Simulation summary

Calculations on the francium tantalum chloride Fr<sub>2</sub>TaCl<sub>6</sub> (Fm-3m) with r²SCAN-L yield a calculated energy gap of 0.0 eV.
Calculations on a sheet of InGaSSe2 (R3m) (1 layer) with HSE06+D3(BJ) yield a calculated energy gap of 1.4 eV.
With HSE06, we obtain for intermetallic PtAu<sub>2</sub> (P-3m1) a calculated energy gap of 0.0 eV.
Calculations on a 2D slab of SbVS<sub>4</sub> (C2/m) (layer count 1) with HSE06+D3(BJ) (remark: doubtful) yield a calculated energy gap of 0.3 eV.
With HSE06, we obtain for the (010) facet of Cd<sub>5</sub>SSe<sub>2</sub>Te<sub>2</sub> (Cm) (8.8 Å slab) a calculated energy gap of 2.2 eV.
Experiment gives In0.5Ga0.5N (alloy, wurtzite, P63mc) a band gap of 1.75 eV (film, 295 K, optical absorption). Calculations on the (010) surface of InGaN2 (Pmc21) (11.6 Å film) with HSE06 yield a calculated energy gap of 1.5 eV.
Calculations on the (110) facet of intermetallic V<sub>2</sub>Ru<sub>2</sub>Ga (Cmcm) (8.9 Å slab) with HSE06 yield a calculated energy gap of 0.0 eV.
Calculations on a sheet of BaSeS (Cmcm) (1 layer) with HSE06+D3 yield a calculated energy gap of 2.4 eV.
With BEEF-vdW, we obtain for intermetallic CoFePtNi (P2/m) a calculated energy gap of 0.0 eV.
Calculations on a sheet of Mo3S2Se3Te (Cm) (2 layers) with rev-vdW-DF2 yield a calculated energy gap of 0.6 eV.
With rev-vdW-DF2, we obtain for Ga2InTeSSe (Cm) a calculated energy gap of 0.5 eV.
Calculations on the palladium zirconium antimonide PdZrSb<sub>2</sub> (P4/nmm) with HSE12s+SOC yield a calculated energy gap of 0.0 eV.
Calculations on a sheet of VPt2S4Te2 (C2/m) (1 layer) with HISS yield a calculated energy gap of 0.0 eV.
Measurements on Nb3S4 (P63/m) find a band gap of 0 eV (a metal, no gap). Calculations on Nb3S4 (P-3m1) with HSE06+D3(BJ) yield a calculated energy gap of 0.0 eV.
With HSE06, we obtain for Ba<sub>2</sub>Pb<sub>2</sub>HfZr<sub>3</sub>O<sub>12</sub> (P-4m2) a calculated energy gap of 4.3 eV.
With LDA, we obtain for the (10-10) facet of C14 Laves phase BaMg<sub>2</sub> (17.0 Å slab) a calculated energy gap of 0.0 eV.
Calculations on InGa<sub>4</sub>PAs<sub>4</sub> (R3m) with LDA yield a calculated energy gap of 0.0 eV.
With HSE12, we obtain for a slab cut parallel to the (010) plane of rubidium cobalt oxide RbCo<sub>3</sub>O<sub>6</sub> (around 13 Å in thickness, indices relative to the ordered structure's axes, outermost Co exchanged for Rh) a calculated energy gap of 1.3 eV.
With HSE06+D3, we obtain for the copper tin chloride Cu<sub>2</sub>SnCl<sub>6</sub> (R3) a calculated energy gap of 2.4 eV.
With rev-vdW-DF2, we obtain for Mo<sub>2</sub>STe<sub>3</sub> (Pmn2<sub>1</sub>) a calculated energy gap of 0.6 eV.
Calculations on the (110) surface of RhPtNiGa (F-43m) (6.3 Å film) with PBEsol yield a calculated energy gap of 0.0 eV.
With r²SCAN, we obtain for a (100) film of YRu2GeSi (about 8 Å thick, with Co for the outermost Ru) (remark: doubtful) a calculated energy gap of 0.0 eV.
As measured, GaTe0.5Se0.5 (alloy, monoclinic, C2/m) has a band gap of 1.8 eV (nanostructure, photoluminescence). Calculations on Ga<sub>2</sub>TeSe (P6<sub>3</sub>mc) with HLE16 yield a calculated energy gap of 1.3 eV.
With SOGGA, we obtain for the (11-20) facet of Ta<sub>2</sub>NbSiC<sub>4</sub> (P3m1) (4.9 Å slab) a calculated energy gap of 0.0 eV.